Simulation summary

vacancy-ordered double perovskite Rb2SnBr6 by vdW-DF3-opt2 => a 10.585 Å; vs measured: a = 10.6 Å (J1_1 (K2PtCl6 type), diffraction)
K in Im-3m by r2SCAN => a 5.346 Å; vs measured: a = 5.225 Å
CoGa3 in P4_2/mnm by HSE06 => a 6.189 Å, unit-cell parameter c 6.375 Å; vs measured: a = 6.23, c = 6.431 Å (tetragonal)
Fe2(SeO3)3 in P6_3/m by PBE => a 8.145 Å, unit-cell parameter c 7.487 Å; vs measured: a = 7.872, c = 7.326 Å (single crystal, single-crystal X-ray diffraction)
LBO (LiB3O5) by rVV10 => a 8.395 Å, unit cell dimension b 7.381 Å, unit-cell parameter c 5.241 Å; vs measured: a = 8.446, b = 7.375, c = 5.175 Å (223 K, diffraction, on the paper's own axes)
karelianite (V2O3) by optB86b-vdW => a 4.848 Å, unit-cell parameter c 14.232 Å; vs measured: a = 4.95, c = 14 Å (corundum)
Na2Ga2GeS6 in Fdd2 by vdW-DF-cx => a 12.625 Å, unit cell dimension b 22.423 Å, unit-cell parameter c 7.286 Å; vs measured: a = 12.405, b = 22.73, c = 7.274 Å (293 K, diffraction, on the paper's own axes)
KPb2Cl5 in P21/c by HSE06 (remark: it relaxed far from the starting structure) => a 8.906 Å, unit cell dimension b 8.146 Å, unit-cell parameter c 12.665 Å, crystallographic angle β 90.33 °
NiWO4 in P2/c by r2SCAN+U => a 4.611 Å, unit cell dimension b 5.674 Å, unit-cell parameter c 4.918 Å, crystallographic angle β 89.97 °; vs measured: a = 4.599, b = 5.661, c = 4.907 Å (powder, on the paper's own axes)
CuAu-type NbIr by MS2 => a 2.844 Å, unit-cell parameter c 3.857 Å; vs measured: a = 2.848, c = 3.863 Å (diffraction)
wurtzite GaN by r2SCAN => a 3.183 Å, unit-cell parameter c 5.183 Å; vs measured: a = 3.189, c = 5.185 Å (wurtzite, 298 K)
trogtalite (CoSe2) by revPBE => a 5.897 Å; vs measured: a = 5.859 Å